DFT results

* Ba2CN2Br2 in C2/m, (001)-plane biaxial strain: -1.5%: PET-MAD-S 1.6+D3(BJ) (machine-learned potential) strain energy per atom 1.737 meV/atom, average in-plane stress (tensile positive) -0.693 GPa
* ZnPd3 in Pm-3m, (001)-plane biaxial strain: -0.75%: DFT-LDA density of electronic states g(E) within roughly 0.2 eV on either side of the Fermi level 0.984 states/eV per atom, average vF 3.745 10⁵ m/s, strain energy per atom 0.703 meV/atom, average in-plane stress (tensile positive) -1.010 GPa
* Zr2CO in R-3m, uniaxial strain ∥ [0001]: -0.5%: SevenNet-0 (machine-learned potential) average volume per atom 12.7 Å3/atom
* ZnHg2Sn2S5 in R3m: DFT (PBEsol) (remark: doubtful: the gap is so narrow that the bands may be inverted) direction-averaged hole mass mh (harmonic mean) 0.234 m₀
* Zn2TiSb in I-4m2: hybrid DFT (HSE06) density of electronic states g(E) within roughly 0.2 eV on either side of the Fermi level 0.377 states/eV per atom, average vF 5.038 10⁵ m/s
* Rh3Ca2Sb in R-3m, at the lattice parameters of Ca2Rh3As: DFT-LDA density of electronic states g(E) within roughly 0.2 eV on either side of the Fermi level 0.534 states/eV per atom
* RbFrS4 in C2/m: hybrid DFT (HSE06) density of electronic states g(E) within roughly 0.4 eV on either side of the Fermi level 0.295 states/eV per atom
* RbOsF6 in R-3m: vdW-DF2 total magnetic moment per atom 0.38 μB/atom
* WO2Cl2 in Pmc21, -2% biaxial strain in the (100) plane: rVV10 (remark: without LO-TO splitting) highest Γ-point phonon frequency 987 1/cm
* AlGa5Sb6 in Pmm2: DFT (r2SCAN) (remark: without LO-TO splitting) highest Γ-point phonon frequency 320 1/cm
* AgBa2AsO6 in I4/m: hybrid DFT (HSE06) (remark: doubtful) direction-averaged hole mass mh (harmonic mean) 1.883 m₀
* Sn3Ge2 in R3m: r2SCAN+D3(BJ)-ATM average volume per atom 29.8 Å3/atom
* RbK3Tl2I6 in C2: PET-MAD-S 1.6 (machine-learned potential) bulk modulus B0 12 GPa
* ScInAu2O6 in P2/m: DFT (PBEsol) electron effective mass m* 2.59 m₀
* PdZr2 in Fmmm: DFT (PBEsol) average volume per atom 19.4 Å3/atom [experiment: PdZr2 (I4/mmm): volume 19.87 Å³/atom (diffraction)]
* GaAsSiO in P4/nmm: DFT (r2SCAN) average volume per atom 17.1 Å3/atom
* AlIn2ScN4 in I-4: M06-HF calculated energy band gap 8.90 eV
* HfSc2N in Immm: DFT-LDA density of electronic states g(E) within roughly 0.2 eV on either side of the Fermi level 0.852 states/eV per atom, average vF 2.739 10⁵ m/s
* β-BeO, uniaxial strain ∥ [110]: +1%: DFT (r2SCAN) calculated minimum vertical band gap 8.056 eV [experiment: unstrained BeO (P63mc): band gap 10.6 eV]
* Rb2BaPtO4 in I-4m2, on the lattice of K2BaPtO4: DFT (r2SCAN) mean nearest-neighbour distance 2.221 Å, mean radius of the first coordination shell around the rubidium site 2.746 Å
* ZnCd3Ca2O6 in C2: BLYP electron effective mass m* 0.32 m₀
* Sr5AsP7 in Cm: DFT (PBEsol) (remark: doubtful) average high-frequency dielectric constant 9.763, polarization-averaged long-wavelength refractive index 3.125
* Sc6Y2C in Fm-3m: DFT (r2SCAN) (remark: doubtful) electron-phonon coupling constant λ 0.991, mean free path of electrons at room temperature 1.119 nm
* MgCdSSe in P3m1: optB86b-vdW E_f -1.00 eV/atom
* Cd3HgSeTe3 in P3m1: DFT-LDA bulk modulus B0 47 GPa
* BN in P-6m2: r2SCAN+rVV10 lattice parameter a 2.500 Å, ρ 2.340 g/cm^3, mean nearest-neighbour distance 1.444 Å, smallest first-neighbour distance of boron 1.444 Å, longest B–neighbour distance in the first coordination sphere 1.444 Å [experiment: a = 2.504, c = 6.674 Å (α-BN, graphite type); BN (phase not stated): density 2.2 g/cm³ (293 K)]
* AlZr4AsN2 in P-6m2: HISS density of electronic states g(E) within roughly 0.2 eV on either side of the Fermi level 0.267 states/eV per atom
* BiGa2Ir4Nb4Sb in I-4: hybrid DFT (HSE06) calculated energy band gap 1.04 eV
* RhPdO2 in R-3m, -2% uniaxial strain along [11-20]: PET-OMat-S (machine-learned potential) (remark: without LO-TO splitting) highest Γ-point phonon frequency 639 1/cm [experiment: unstrained RhPdO2 (delafossite, R-3m): highest zone-centre phonon 664 cm⁻¹ (A1g, highest of Raman-active modes only, Raman scattering)]
* Hg3CdSe3Te in R3m: DFT (PBEsol) E_f -0.26 eV/atom
* Ti2InN in P63/mmc: DFT-LDA calculated energy band gap 0.00 eV [experiment: band gap 0 eV (Cr2AlC type, a metal, no gap)]
* Pt3In2Te2 in R-3m: DFT (r2SCAN) ρ 11.78 g/cm^3, mean nearest-neighbour distance 2.747 Å, lattice parameter a 5.733 Å, lattice parameter c 15.90 Å, mean Pt-site bond distance (CN = 10) 2.874 Å